DFT results

Crystal  Space group  Case  Functional  Theoretical band gap E$_{g}$ [eV]  measured
CaNi$_{6}$  #139  -  r²SCAN  0.0  -
Bi$_{2}$Ge$_{3}$Te$_{6}$  #160  -  r²SCAN+D4  0.0  Bi2Ge3Te6 (R-3m): band gap = 0.24 eV (0 K, intrinsic conductivity against temperature)
B$_{2}$Ir$_{2}$Mg$_{5}$O$_{11}$  #12  -  HSE06  1.9  -
C$_{4}$HfTa$_{2}$Th  #166  spin-paired calculation  r²SCAN  0.0  -
elpasolite Rb2NaAlF6  Fm-3m  -  DD-RSH-CAM with spin-orbit coupling  13.9  -
rocksalt strontium polonide  -  -  HSE06  2.2  -
RbPbCl3  Pnma  -  HSE06 with spin-orbit coupling  4.2  -
Ba$_{13}$Ir$_{2}$Zn$_{4}$  #71  -  r²SCAN  0.0  -
cubic zinc(II) cyanide  #215  -  r²SCANh  7.4  -
1T-zirconium(IV) sulfide  -  -  HSE06  1.9  band gap = 1.68 eV (1T)
CuHf  #221  -  PBE  0.0  -
Ba$_{2}$O$_{5}$Zr  #8  -  HSE06  4.2  -
CaKP  #216  -  r²SCANh  2.5  -
BeCoLu  #62  -  r²SCAN  0.0  -
pyroxene Ge$_{2}$NaO$_{6}$V  -  -  r²SCAN+rVV10  1.1  -
Ba$_{2}$GeH$_{4}$  #42  -  HSE06  1.2  -
Li$_{2}$N$_{2}$Ti  #15  -  an optimally tuned hybrid  2.0  -
Cs$_{3}$LaO$_{8}$V$_{2}$  #164  -  r²SCAN+rVV10  3.9  -
HfOs$_{2}$Sn  #225  -  r²SCAN  0.5  -
Co5S4Br2  Pm  -  r²SCAN+rVV10  0.0  -
Ba$_{4}$Rb$_{2}$S$_{5}$  #164  -  r²SCAN+rVV10  2.7  -
B1 potassium bromide  -  -  r²SCAN0  6.7  band gap = 7.5 eV
ThZr2SbO4  P4/mmm  -  r²SCAN  0.0  -
CsF$_{3}$Tl  #225  -  G0W0 with spin-orbit coupling  4.7  -
elpasolite Cs2NaYF6  Fm-3m  -  HSE06  9.3  -
alpha-sodium metaaluminate  -  -  HSE06  6.9  -
BiHf$_{2}$NaO$_{6}$  #26  -  DD-RSH-CAM with spin-orbit coupling  5.1  -
GeHgS$_{4}$Tl$_{2}$  #31  -  HSE06  2.1  -
CrF$_{6}$MgRb$_{2}$  #36  -  r²SCAN+U  1.9  -
Rb2Fe3U2O10  P1  -  r²SCAN+U  1.9  -
alpha-KHF2  I4/mcm  -  r²SCAN  8.0  -
lithium orthothiosilicate (Li$_{4}$SiS$_{4}$)  #62  -  r²SCAN  3.8  -